{"compound": "IrZn2", "space_group": "Cmcm", "method": "r2SCAN+rVV10", "bulk modulus B_0 [GPa]": 190}
{"compound": "chromium oxide (Cr2O3)", "space_group": "R-3c, #167", "lab value": "volume = 9.66 Å³/atom (diffraction)", "method": "r2SCAN+U", "V/N [Å³ per atom]": 10}
{"compound": "TaPtAl", "space_group": "P63/mmc", "method": "HSE", "net spin moment [μB per atom]": 0.0}
{"compound": "Ge2ON2", "space_group": "Amm2, #38", "lab value": "Ge2ON2 (Cmc21): volume = 13.68 Å³/atom (diffraction)", "method": "r²SCAN", "V/N [Å³ per atom]": 15}
{"compound": "zinc-blende BePo", "system": "temperature: 300", "method": "r2SCAN+rVV10", "LTC in the direction of easiest heat flow at 300 K from the phonon Boltzmann equation at the r2SCAN level [W/mK]": 53.58, "average LTC at 300 K excluding isotope scattering, from r2SCAN Boltzmann transport calculations [W/mK]": 53.58, "4-phonon to total scattering rate ratio τ_4ph⁻¹/τ_tot⁻¹ for heat-carrying modes at 300 K (r2SCAN with dispersion correction) [%]": 13, "cutoff MFP giving half of the total lattice thermal conductivity at 300 K by the BTE with the r2SCAN meta-GGA [nm]": 164.9, "r2SCAN-BTE κ_l ∥ a at 300 K [W/mK]": 53.58, "lattice thermal conductivity along the b axis at 300 K (BTE, r2SCAN) [W/mK]": 53.58}
{"compound": "rubidium potassium gallium oxide (Rb3KGa4O8)", "space_group": "P212121, #19", "system": "temperature: 300", "method": "Boltzmann equation in r2SCAN+rVV10", "κ_l,avg (300 K, phonon BTE, r2SCAN) [W/mK]": 1.05, "mean phonon Γ/ω (r2SCAN+vdW, 300 K) [%]": 5.9, "proportion of κ_lat due to interband phonon tunnelling at 300 K (r2SCAN with vdW interactions) [%]": 62}
{"compound": "Dy5Se6S", "space_group": "C2/m, #12", "method": "r2SCAN+rVV10", "remark": "4f moments left out", "net spin moment [μB per atom]": 0.0}
{"compound": "Zr3C2Cl2", "space_group": "P63mc, #186", "method": "r²SCAN", "formation energy per atom [eV/atom]": -1.5}
{"compound": "AlPTe4", "space_group": "P-42c, #112", "system": "temperature: 900, bands: hse06, carriers: electrons, doping: 19", "method": "AMSET without the carriers' screening of phonons (r2SCAN's bands fitted to HSE06's, with spin-orbit coupling)", "thermoelectric power from AMSET for 10¹⁹ electrons/cm³ at 900 K [μV K⁻¹]": -356, "(S²σ)_max (n-type, T = 900 K, AMSET) [μW/(cm K²)]": 4.0, "n-type PF_max at 900 K (AMSET, best axis) [μW/(cm K²)]": 5.5, "n-type power factor anisotropy at 900 K (AMSET, best-axis peak over worst-axis value at the same doping)": 1.7, "maximum figure of merit zT under electron doping at 900 K using an assumed lattice thermal conductivity": 0.32}
{"compound": "2H-LiNbS2", "space_group": "P63/mmc, #194", "method": "r2SCAN+rVV10", "density ρ [g/cm³]": 4.33, "energy relative to competing phases [meV per atom]": 34, "cohesive energy [eV/atom]": 5.13}
{"compound": "strontium molybdenum oxide (SrMo2O7)", "space_group": "P21/c, #14", "system": "temperature: 300", "method": "Boltzmann equation in the hybrid HSE06", "average lattice thermal conductivity at 300 K from the Boltzmann transport equation (HSE06) [W/mK]": 0.66, "lowest directional lattice thermal conductivity at 300 K from the Boltzmann transport equation with HSE06 [W/mK]": 0.58, "max-to-min anisotropy ratio of the phonon thermal conductivity at 300 K from HSE06 BTE calculations": 1.34, "average phonon broadening relative to mode frequency at 300 K from the BTE with the HSE06 hybrid functional [%]": 7.75, "coherence fraction κ_C/κ_L at 300 K (HSE06, BTE) [%]": 58.22}
{"compound": "Te3Se3", "space_group": "R3", "lab value": "Se0.5Te0.5 (alloy, P3121): optical gap = 0.75 eV (approximate, nominal composition, optical absorption)", "method": "HSE", "calculated smallest direct band-gap energy E_g,dir [eV]": 1.46, "calculated band gap with SOC [eV]": 1.15}
{"compound": "BeAl2CSe2", "space_group": "I-4m2, #119", "method": "r²SCAN", "V/N [Å³ per atom]": 17}
{"compound": "zirconium selenide (ZrSe3)", "space_group": "P21/m, #11", "method": "G0W0@r2SCAN", "hole Fermi-surface complexity factor from one-shot GW": 1.8, "m_h* (G0W0, lightest direction) [m_e]": 0.26, "hole mass m_h at the G_0W_0 level (max. over directions) [m_e]": 3.14, "assured hole complexity factor (G0W0)": 1.8, "assured valence-band density of states effective mass in the G0W0 approximation [m_e]": 0.95}
{"compound": "KLiBa2Ir2O9", "space_group": "P63/mmc", "method": "HSE", "V/N [Å³ per atom]": 14}
{"compound": "orthorhombic TiNiSi", "method": "r²SCAN", "density ρ [g/cm³]": 5.75, "energy relative to competing phases [meV per atom]": -81, "cohesive energy [eV/atom]": 5.54, "density of states at the Fermi level [per eV per atom]": 0.12}
{"compound": "magnesium nickel oxide (Mg4NiO5)", "space_group": "I4/mmm, #139", "system": "temperature: 300", "method": "r2SCAN+U", "remark": "without scattering by spins", "largest principal value of the r2SCAN+U BTE lattice thermal conductivity tensor at 300 K [W/mK]": 34.08, "κ_l,avg (300 K, isotopically pure, BTE, r²SCAN+U) [W/mK]": 32.69, "a-axis lattice thermal conductivity κ_lat at 300 K (r2SCAN+U, phonon BTE) [W/mK]": 34.08, "b-axis lattice thermal conductivity κ_l at T = 300 K from Boltzmann transport theory at the r²SCAN+U level [W/mK]": 34.08, "phonon thermal conductivity in the c direction at 300 K from the BTE with r2SCAN+U force constants [W/mK]": 23.82}
{"compound": "Mg5TaN4", "space_group": "P2/c", "method": "GGA-PBEsol", "shear modulus μ [GPa]": 50, "Young's modulus E [GPa]": 129}
{"compound": "magnesium cobalt rhodium sulfide (MgCoRhS4)", "space_group": "Imma, #74", "method": "r²SCAN", "bulk modulus B_0 [GPa]": 107}
{"compound": "CaMg5Pd intermetallic", "space_group": "Cmcm, #63", "method": "r²SCAN", "V/N [Å³ per atom]": 23}
{"compound": "LiInAlGeSb", "space_group": "R3m, #160", "method": "r2SCAN+rVV10", "formation energy per atom [eV/atom]": -0.3}
{"compound": "Mg3IrPt2Bi3 intermetallic", "space_group": "P3m1, #156", "method": "r2SCAN+rVV10", "shear modulus μ [GPa]": 33, "Young's modulus E [GPa]": 90}
{"compound": "copper palladium oxide (CuPdO2)", "space_group": "Pmna, #53", "system": "start: r²SCAN", "method": "spin-polarised G0W0@r2SCAN", "E(lowest empty d) − E_CBM (G0W0, r2SCAN starting point) [eV]": 0.00}
{"compound": "Cu3AsO4", "space_group": "Pc", "system": "temperature: 300", "method": "Boltzmann equation in PET-MAD, on a structure that the potential relaxed and DFT didn't", "mean relative phonon linewidth at 300 K (BTE, machine-learning potential) [%]": 12.36}